First-principles data

At the r²SCAN level, monoclinic ordered Ga0.25Al0.75N in #8 (-1.5% biaxial strain in the (001) plane) shows a calculated E_gap of 4.31 eV. As measured, Ga0.25Al0.75N (alloy, P63mc) has a band gap of 5.2 eV (film, doped, 295 K, photoluminescence).
At the PBEsol level, cubic ordered Sn0.75Si0.25C in #215 (+0.5% biaxial strain in the (001) plane) shows a calculated direct band gap of 1.680 eV.
According to MACE-MPA-0 (machine-learned potential), Pb3Se2Te in P-3m1 (+1.5% biaxial strain in the (0001) plane) has a strain energy of 2.566 meV/atom and a direction-averaged in-plane stress σip (positive for tension) of 0.855 GPa.
At the PBEsol level, trigonal Al2GaN4Sc in #156 (P3m1 order with 40% unlike pairs) shows a volume per atom of 11.6 Å³ per atom.
At the PET-OMAD-S (machine-learned potential) level, monoclinic ordered Sn0.5Si0.125Ge0.375 in #8 (-1.5% biaxial strain in the (001) plane) shows a volume per atom of 27.6 Å³ per atom.
According to r²SCAN+D3(BJ), InGa2P3 in I-4m2 has a volume per atom of 21.7 Å³ per atom.
At the PBE level, α-Sc (at 4.5 GPa) shows an a of 3.243 Å, a unit-cell edge length c of 5.028 Å, a ρ of 3.260 g/cm^3, an average nearest-neighbor distance ⟨dNN⟩ of 3.135 Å, a minimum distance from Sc to its nearest neighbors of 3.135 Å and a largest Sc–ligand distance in the first coordination shell of 3.243 Å. In the lab, Sc (hexagonal close packed, P63/mmc) at ambient pressure shows a = 3.309, c = 5.268 Å (298 K, average of several determinations) and a density of 2.989 g/cm³ (298 K).
At the PBEsol level, cubic perovskite BaMoO3 in #221 (+3% biaxial strain in the (110) plane) shows a volume per atom of 13.3 Å³ per atom.
At the SevenNet-l3i5 (machine-learned potential) level, PtNi3Sn2Si2 in Pm (remark: without LO-TO splitting) shows an ω_max(Γ) of 384 cm-1.
According to PBE, hexagonal BaCaO6Ti2 in #187 has an electron effective mass of 0.86 m₀.
According to PBE, Ba2SrSn3O9 in P-3m1 has a heat of formation of -2.17 eV atom⁻¹.
According to PBEsol, tetragonal Al2CuRu in #123 (remark: without LO-TO splitting) has an ω_max(Γ) of 412 cm-1.